Computed values

WZ InP / PBE / bulk modulus 60 GPa; vs experimental value: InP (cubic, F-43m): bulk modulus = 71 GPa
Ga₃AsSb₂ (P3m1) / PBE / density of states within about 0.2 eV of the Fermi level 0.029 states/eV per atom
HfSnO₄ (hafnium tin oxide) (Pnc2) / r²SCAN (remark: doubtful) / hole mass (harmonic mean over directions) 2.456 m_e
ordered SnS₀.₅Se₀.₅, freestanding sheet, constrained to the Ge₂SSe lattice / PBE (remark: doubtful: it relaxed to a cell whose proportions differ from the given one's by over 8%) / electron affinity 3.38 eV
MoSSe (P-6m2), +2% biaxial strain in the (0001) plane / PBE+D3(BJ) / volume 19.1 Å³/atom
TiWO₅ (titanium tungsten oxide) (Amm2) / LDA / volume 12.6 Å³/atom
NaBCl₄ (Cmcm) / PBE+D3(BJ) / hole mass (harmonic mean over directions) 2.612 m_e
BaPbTi₂O₆ (barium lead titanium oxide) (I4mm), ε_biax = +2% in the (110) plane, all other strains zero / PBEsol (remark: doubtful: it relaxed to a cell whose proportions differ from the given one's by over 8%) / energy relative to the unstrained cell 7.659 meV/atom / mean in-plane stress, positive in tension 4.436 GPa
ordered Sc₀.₆Al₀.₄N (R-3m), uniaxially strained by -0.5% along [0001] / PBEsol / lattice constant a 3.056 Å / lattice constant c 37.15 Å / density 4.292 g/cm³ / mean distance to the nearest neighbour 2.143 Å / shortest distance from Al to its first shell of neighbours 2.087 Å / longest distance from Al to its first shell of neighbours 2.108 Å
intermetallic PdCuSnBi (P3m1) / r²SCAN / density 9.950 g/cm³ / mean distance to the nearest neighbour 2.687 Å / lattice constant a 4.227 Å / lattice constant c 5.366 Å / mean distance from the Pd site to its 8 nearest neighbours 2.768 Å
TiMn2 (P63/mmc), -2.25% biaxial strain in the (0001) plane, other dimensions held / PET-OMat-S (machine-learned potential) / energy relative to the unstrained cell 17.60 meV/atom / mean in-plane stress, positive in tension -10.71 GPa
ordered Ta₀.₂Nb₀.₈N (Cm) / PBEsol / density of states within about 0.2 eV of the Fermi level 0.101 states/eV per atom
AgO₄I (I-42m), ε_biax = +2% in the (001) plane, all other strains zero / vdW-DF / calculated band gap 0.29 eV; vs experimental value: unstrained AgO4I (I41/a): optical gap = 1.69 eV (powder, direct, UV-vis diffuse reflectance)
Ga₆NP₅ (C222) / PBE / calculated smallest direct gap 0.755 eV
TiSi (titanium silicide) (Cmmm), uniaxially strained by +2% along [001] / PET-OMAD-S (machine-learned potential) / volume 14.2 Å³/atom
SrFe₂ZrO₆ (strontium iron zirconium oxide) (P4/mmm) / TPSS (remark: doubtful: it includes the strain energy of another functional's geometry) / formation energy -2.02 eV/atom
Cs₂NaBiF₆ (cesium sodium bismuth fluoride) (Fm-3m) / optB88-vdW / calculated smallest direct gap 5.228 eV
Pb₃HfZrTiO₉ (P3m1) / MACE-MPA-0 (machine-learned potential) / formation energy -2.59 eV/atom
intermetallic Dy₂IrNi (Fm-3m), uniaxially strained by +0.5% along [001] / PET-OMat-S (machine-learned potential) / energy relative to the unstrained cell 0.168 meV/atom / uniaxial stress, positive in tension 0.542 GPa
SnF₂ (tin fluoride) (P4₁2₁2), biaxial ε_∥ = +2%, (110) plane / PBEsol0 (remark: doubtful: it includes the strain energy of another functional's geometry) / energy relative to the unstrained cell 5.003 meV/atom
YInGa₂O₆ (yttrium indium gallium oxide) (P-3m1) / r²SCAN / elastic constant C13 148.7 GPa / elastic constant C33 274.7 GPa / elastic constant C44 106.9 GPa / Poisson's ratio (Hill average) 0.315 / longitudinal speed of sound in a polycrystal 6.942 km/s / transverse speed of sound in a polycrystal 3.606 km/s
Y₃Sc₂GaN₆ (yttrium scandium gallium nitride) (P3m1) / PBE / hole mass (harmonic mean over directions) 0.516 m_e
cubic perovskite PbTiO₃ / PBE / volume 12.5 Å³/atom; vs experimental value: PbTiO3 (P4mm): volume = 12.68 Å³/atom (298 K, diffraction)
Ti2V2Si3Ge (Pm) / revPBE / density of states within about 0.2 eV of the Fermi level 0.694 states/eV per atom
Mg₂TiSiO₆ (R3), uniaxially strained by +3% along [0001] / rigid-ion Morse (force field) / energy relative to the unstrained cell 7.261 meV/atom / uniaxial stress, positive in tension 7.798 GPa
ordered Mg₀.₂₅Cd₀.₂₅Zn₀.₅S (P3m1), biaxial ε_∥ = -0.5%, (0001) plane / PBEsol / static dielectric constant 8.5
VHfSSe₃ (P3m1), uniaxially strained by -1% along [11-20] / PBE+D3(BJ) / calculated band gap 0.00 eV
Li (Fm-3m) / MACE-MPA-0 (machine-learned potential) / volume 20.0 Å³/atom; vs experimental value: volume = 21.35 Å³/atom (diffraction)
gamma-Si3N4 (Fd-3m) / PBE+D3 (remark: doubtful) / hole mass (harmonic mean over directions) 0.740 m_e
ordered W₀.₅Mo₀.₅Al₅ (P312) / PBEsol / lattice constant a 4.883 Å / lattice constant c 8.833 Å / density 5.004 g/cm³ / mean distance to the nearest neighbour 2.738 Å / shortest distance from Al to its first shell of neighbours 2.732 Å / longest distance from Al to its first shell of neighbours 2.864 Å
InTe (indium telluride) (P6₃/mmc) / PBE+D3(BJ) / density of states within about 0.2 eV of the Fermi level 0.342 states/eV per atom / shear modulus (Hill average) 24.12 GPa / Young's modulus (Hill average) 61.38 GPa / Poisson's ratio (Hill average) 0.273 / longitudinal speed of sound in a polycrystal 3.382 km/s / transverse speed of sound in a polycrystal 1.891 km/s
HfSiC2 (P3m1) / PBEsol / bulk modulus 174 GPa